At the HSE06 level, TlCoO2(OH)2 in Pc, No. 7 shows a theoretical least direct gap of 2.81 eV.
At the HSE06 level, CsCu2VTe4 in Pma2 shows a theoretical least direct gap of 1.46 eV and a theoretical band gap with spin-orbit coupling of 1.05 eV.
According to HSE06, CeGe7O16 in C2, No. 5 has a theoretical least direct gap of 4.43 eV, a density of 3.58 g/cm³ and an energy above competing phases of 69 meV/atom.
According to HSE06, BaCu2O4 in I41/a, No. 88 has a theoretical least direct gap of 2.26 eV and a theoretical band gap with spin-orbit coupling of 2.22 eV.
According to HSE06, MgAl28O42 in P3 has a theoretical least direct gap of 2.45 eV.
At the HSE06 level, BC2N in Cm, No. 8 shows a theoretical least direct gap of 1.97 eV.
At the HSE06+D3 level, antimony(III) sulfide (Sb2S3) in R-3m, No. 166 shows a theoretical least direct gap of 0.59 eV, a theoretical band gap with spin-orbit coupling of 0.48 eV, a density of 4.90 g/cm³ and an energy above competing phases of 87 meV/atom. In experiments on Sb2S3 (Pnma), the smallest direct gap is 1.72 eV (single crystal, optical absorption) and the band gap is 1.78 eV (direct). In experiments on Sb2S3 (stibnite, Pnma), the density is 4.63 g/cm³ (calculated from X-ray cell).
At the r²SCAN level, ZnGeN2 in I-42d shows a theoretical least direct gap of 1.97 eV. Experiment gives ZnGeN2 (beta-NaFeO2-type orthorhombic, Pna21) a band gap of 3.4 eV (powder, UV-vis diffuse reflectance).
At the HSE06 level, MnHf3Se7 in C2/m shows a theoretical least direct gap of 1.22 eV.
At the HSE06 level, Ag2HgSiO4 in I-4, No. 82 shows a theoretical least direct gap of 1.49 eV and a theoretical band gap with spin-orbit coupling of 0.92 eV.
At the HSE06 level, Zn3WN4 in Pmn21, No. 31 shows a theoretical least direct gap of 4.08 eV and a theoretical band gap with spin-orbit coupling of 3.88 eV. In experiments on it, the band gap is 4.0 eV (powder, diffuse reflectance).
At the HSE06 level, PbAlVO5 in P31 shows a theoretical least direct gap of 4.26 eV.